Simulation summary

[HSE03] Mg2SeTe (R3m): theoretical bandgap energy = 2.4 eV
[r2SCAN] hexagonal LaPt5 (No. 191): atomic volume = 19 Å^3/atom [measured: volume 18.42 Å³/atom (diffraction)]
[PBE] AlB3N2P2 (R3m): theoretical bandgap energy = 0.9 eV
[PBE+D3(BJ)] monoclinic MoSSe (No. 8), at 0.5 gigapascals: first-shell Se bond distance (max.) = 2.528 Å, volumetric strain = -0.998 %
[PBE+D3(BJ)] trigonal WSnSeTe3 (No. 156), at the lattice parameters of WReSeTe3: DOS near E_F (about ±0.2 eV) = 0.408 states/eV per atom
[r2SCAN] tetragonal ScNbC2 (No. 123): minimum optical phonon frequency ω_min at the Γ point (imaginary modes negative) = 109.3 cm-1
[PBEsol] HfZr2TiO8 (C222), -3% uniaxial strain along [100], other dimensions held: E(ε) − E(0) = 10.91 meV per atom, uniaxial tensile stress (negative in compression) = -8.589 GPa
[PET-OMAD-S (machine-learned potential)] rhombohedral Ga3Al2N4As (No. 160): ΔH_f = -0.7 eV per atom
[CHGNet 0.3.0+D3(BJ) (machine-learned potential)] monoclinic InS (No. 12), +2% equibiaxial strain in (010) (remark: doubtful: it relaxed to a cell whose proportions differ from the given one's by over 8%): E(ε) − E(0) = 0.810 meV per atom, mean in-plane normal stress in the tension-positive convention = -0.032 GPa
[r2SCAN] tetragonal BaSrHfTiO6 (No. 129), -1.5% equibiaxial strain in (001) (remark: doubtful): hole effective mass m_h* harmonically averaged over directions = 1.392 m₀
[PBE+D3(BJ)] rhombohedral ordered Mg0.75Zn0.25O (No. 166), uniaxial [11-20] strain of -0.5%: atomic volume = 9 Å^3/atom
[GFN1-xTB (tight binding)] 3R-WS2, -1.2% equibiaxial strain in (0001): atomic volume = 17 Å^3/atom [measured: unstrained WS2 (R3m): volume 17.74 Å³/atom (diffraction)]
[PBE] orthorhombic PbZrO3 (No. 38): ρ_calc = 7.720 g/cm³, average distance from each atom to its closest neighbor = 2.104 Å, lattice constant a = 4.153 Å, cell parameter along the b axis = 5.914 Å, lattice parameter c = 6.067 Å, shortest interatomic distance involving Pb = 2.366 Å [measured: a = 4.134, b = 5.89, c = 5.897 Å (diffraction, on the paper's own axes); PbZrO3 (Pbam): density 8.3 g/cm³]
[PBE] tetragonal ScPb2SbO6 (No. 123): Debye temperature (elastic) = 426.3 K
[GFN1-xTB (tight binding)] InAl3P2As2 (Pm), +1.6% biaxial strain in the (001) plane: E(ε) − E(0) = 4.069 meV per atom, mean in-plane normal stress in the tension-positive convention = 1.768 GPa
[LDA] orthorhombic PbGe3 (No. 63): polycrystalline shear modulus in the Voigt-Reuss-Hill approximation = 26.85 GPa, E_VRH = 69.14 GPa, VRH Poisson's ratio = 0.288, longitudinal acoustic velocity (polycrystalline average) = 3.696 km s⁻¹, v_t (polycrystal) = 2.018 km s⁻¹, Debye temperature (elastic) = 224.0 K
[PBEsol] CuHg3S4 (Pmm2), -1% biaxial strain in the (010) plane: lattice constant a = 3.938 Å, cell parameter along the b axis = 8.159 Å, lattice parameter c = 5.636 Å, ρ_calc = 7.278 g/cm³, average distance from each atom to its closest neighbor = 2.385 Å, shortest bond length from S to its first coordination sphere = 2.255 Å
[Tersoff (force field)] GeSi11 (Cm), -2.4% biaxial strain in the (001) plane: E(ε) − E(0) = 13.27 meV per atom, mean in-plane normal stress in the tension-positive convention = -4.451 GPa
[PBEsol] orthorhombic ordered Ge0.5Si0.5O2 (No. 65), at 3 gigapascals: ε(0) = 12
[PET-MAD-S 1.6 (machine-learned potential)] rock-salt TaC (Fm-3m): atomic volume = 11 Å^3/atom [measured: volume 11.04 Å³/atom (diffraction)]
[PET-MAD-S 1.6 (machine-learned potential)] AuGaPAs (R3m): polycrystalline shear modulus in the Voigt-Reuss-Hill approximation = 26.13 GPa, E_VRH = 70.36 GPa, second-order elastic constant C11 = 106.3 GPa, second-order elastic constant C12 = 46.77 GPa, second-order elastic constant C13 = 61.00 GPa, second-order elastic constant C33 = 157.1 GPa
[WC] orthorhombic CoAuSn8 (No. 21): atomic volume = 24 Å^3/atom
[GW (G0W0@PBE)] Mg2ZnO3 (P-3m1), +2.4% biaxial strain in the (0001) plane: theoretical lowest direct bandgap = 5.356 eV
[PBEsol] monoclinic PtPdNi2Ge4 (No. 6): ΔH_f = -0.4 eV per atom